Computed values

rutile VO$_2$ (P4$_2$/mnm, no. 136)
functional: GGA-PBEsol
mean atomic volume: 9.7 A^3/atom
measured: volume = 9.77 Å³/atom (diffraction)

HgCd$_2$S$_2$Se (P3m1, no. 156)
functional: HSE06@PBE
calculated E$_g$^dir: 0.959 eV